DFT results

r²SCAN+U run on cubic cerium(IV) oxide finished: net magnetic moment = 0.00 μB/atom
DFT (PBE) run on monoclinic MgGe2F6 (space group C2/c, no. 15) finished: formation energy = -2.58 eV/atom
DFT (r2SCAN) run on NaInSn (space group P3112) finished: net magnetic moment = 0.00 μB/atom
DFT (PBE) run on tetragonal YCuOSe (space group P4/nmm, no. 129) finished: volume = 16.7 Å³/atom
DFT (PBE) run on berdesinskiite (TiV2O5) finished: formation energy = -2.53 eV/atom
DFT (r2SCAN) run on orthorhombic Mg2CoO3 (space group Immm, no. 71) finished: density = 4.60 g/cm³, cohesive energy = 5.10 eV/atom
DFT (PBE) run on cubic CeGa2 (space group Fd-3m, no. 227) finished: formation energy = -0.53 eV/atom; vs observed: CeGa2 (P6/mmm): formation enthalpy = -213.3 kJ/mol (high-temperature direct synthesis calorimetry)
DFT (r2SCAN) run on trigonal Ba3MgTi2O8 (space group P-3m1, no. 164) finished: electronic permittivity by r2SCAN = 3.72
DFT (r2SCAN) run on cubic HfIr (space group P213, no. 198) finished: net magnetic moment = 0.00 μB/atom
hybrid DFT (HSE06) run on orthorhombic Cs3Mg2ZnBi3 (space group Pmmn, no. 59) finished: computed band gap = 0.61 eV
DFT (r2SCAN) run on RbAlTe2O8 (space group P-1) finished: formation energy = -1.54 eV/atom
DFT (r2SCAN) run on rhombohedral LaReOs3As12 (space group R-3, no. 148) finished: largest atomic moment = 0.83 μB, magnetisation = 0.06 T, size of the spin polarisation at Fermi level = 80 %, lead of parallel spins over the best other order = 14 meV per magnetic atom
DFT (r2SCAN) run on orthorhombic K2NaLaAs2 (space group Ibam, no. 72) finished: net magnetic moment = 0.00 μB/atom
DFT (PBE) run on cubic GdSn3 (space group Pm-3m, no. 221) finished: density = 8.04 g/cm³, energy above competing phases = -6 meV/atom, cohesive energy = 3.78 eV/atom, states at Fermi level = 0.77 per eV per atom
DFT (r2SCAN) run on triclinic Na2NiP2O7 (space group P-1, no. 2), element: Na finished: energy above rivals once emptied of Na = 110 meV per atom
DFT (r2SCAN) run on orthorhombic CsMnFeTe3 (space group Pmm2, no. 25) finished: net magnetic moment = 0.00 μB/atom